Simulation summary

| Crystal | Symmetry | System | experiment | Functional | Remark | IP [eV] |
|---|---|---|---|---|---|---|
| NbCuF₆(100) slab | Fm3̄m | F termination above CuNbF₄, from the bulk band edges | - | HSE06 hybrid DFT | - | 6.3 |
| CdMgGe₂P₄(001) slab | I4̄ | a half layer of CdGe termination above 2 P, from the bulk band edges | - | r2SCAN meta-GGA | - | 5.0 |
| RbSb₂(201̄) slab | C2/m | Rb termination above Sb, from the bulk band edges | - | r2SCAN+rVV10 | - | 2.8 |
| Bi₂Ag₄O₅(100) slab | Pnna | O termination above Ag, from the bulk band edges | - | r2SCAN meta-GGA | - | 6.3 |
| Zn₂CdMg₂Te₅(1110) slab | I4̄m2 | Zn2CdMg2Te5 termination above Zn2CdMg2Te5, from the bulk band edges | - | HSE06 hybrid DFT | - | 5.8 |
| Sb2Se3 | C2/m | (100) surface, ending in Se over Sb, from the bulk band edges | Sb2Se3 (orthorhombic, Pbnm setting, Pnma): ionisation energy = 5.13 eV ((100) face, XPS valence band edge and secondary electron cut-off) | r2SCAN+rVV10 | - | 5.2 |
| PdNd₄O₇(31̄0) slab | P1̄ | O termination above O, Nd₃Pd₂O₅ (out of Nd₆Pd₂O₁₀), Nd, O and O, from the bulk band edges | - | HSE06 hybrid DFT | 4f levels left out | 5.4 |
| KSmS2 | R-3m | (0001) surface, ending in half a plane of K over S, from the bulk band edges | - | HSE06 hybrid DFT | 4f levels left out | 2.7 |
| TeSe₂(101̄10) slab | R3̄m | Se termination above Se, Te and Se, from the bulk band edges | - | r2SCAN+rVV10 | - | 5.5 |
| MgP2 | P43212 | (001) surface, ending in Mg over P, from the bulk band edges | - | r2SCAN meta-GGA | - | 4.8 |
| Ga₄As₃P(210) slab | P4̄3m | a half layer of As termination above 2 Ga, from the bulk band edges | - | r2SCAN meta-GGA | - | 5.0 |
| 2-manganese tetraphosphide(010) slab | - | P termination above P and Mn, from the bulk band edges | - | HSE06 hybrid DFT | - | 6.2 |
| chalcopyrite copper aluminum ditelluride(101) slab | - | Te termination above Al, from the bulk band edges | - | HSE06 hybrid DFT | - | 5.4 |
| antifluorite lithium oxide(111) slab | - | Li termination above O, from the bulk band edges | - | r2SCAN meta-GGA | - | 4.1 |
| potassium tetrachlorocobaltate(010) slab | P2₁/c | Cl termination above KCl, from the bulk band edges | - | HSE06 hybrid DFT | - | 7.6 |
| Ag₃SbF₁₂(110) slab | P1̄ | F termination above F and 2 F, from the bulk band edges | - | HSE06 hybrid DFT | - | 9.2 |
| Lu₄Ba₃O₉(101̄1) slab | R3 | 2 O termination above Ba, from the bulk band edges | - | HSE06 hybrid DFT | - | 6.4 |
| Nb₂Mg₃O₈(110) slab | C2/m | a half layer of Mg termination above O, O, Mg and Nb, from the bulk band edges | - | HSE06 hybrid DFT | - | 7.0 |
| Ga₂Ag₂Se₃S(001) slab | C2 | Se termination above Ga, from the bulk band edges | - | HSE06 hybrid DFT | - | 6.2 |
| ZnAl2Se4 | I-4 | (001) surface, ending in half a plane of Al over 2 Se, from the bulk band edges | - | r2SCAN meta-GGA | - | 7.5 |
| ZrLa₂S₅(100) slab | Pnma | S termination above S and 2 La, from the bulk band edges | - | HSE06 hybrid DFT | - | 5.0 |
| double perovskite calcium orthotellurate(101̄) slab | - | O termination above O, O and Ca, from the bulk band edges | - | r2SCAN meta-GGA | - | 6.6 |
| C₁₄H₁₂CdN₈S₂(001) slab | P1̄ | S termination above C, from the bulk band edges | - | r2SCAN+rVV10 | - | 6.9 |
| Fe₂Ba₃O₆(101) slab | I4/mmm | FeO termination above O, from the bulk band edges | - | r2SCAN+U | - | 4.5 |
| Cu2ZnSiTe3S | Cm | (11-1) surface, ending in half a plane of Zn over S, from the bulk band edges | - | HSE06 hybrid DFT | - | 5.6 |
| ScF3 | Pm-3m | (100) surface, ending in half a plane of F over ScF2, from the bulk band edges | - | HSE06 hybrid DFT | - | 12.2 |
| Ga₃Ca₃SbSi₂O₁₄(101̄0) slab | P321 | O termination above Ca, from the bulk band edges | - | HSE06 hybrid DFT | - | 8.9 |
| Ca₂BaSb₂(0001) slab | P3̄m1 | Ca termination above Sb, from the bulk band edges | - | HSE06 hybrid DFT | - | 3.4 |
| AlMgON(110) slab | Pca2₁ | AlN termination above MgO, from the bulk band edges | - | HSE06 hybrid DFT | - | 6.1 |
| CaLiSb(001) slab | Pnma | Ca termination above Sb, from the bulk band edges | - | r2SCAN meta-GGA | - | 2.6 |
| K₂Be(SeO₄)₂·2H₂O(011) slab | P2₁/c | OH termination above O, from the bulk band edges | - | r2SCAN meta-GGA | - | 7.3 |
| Bi₂Se₃O₁₀(310) slab | C2/c | Bi termination above BiO₃, from the bulk band edges | - | HSE06 hybrid DFT | - | 7.4 |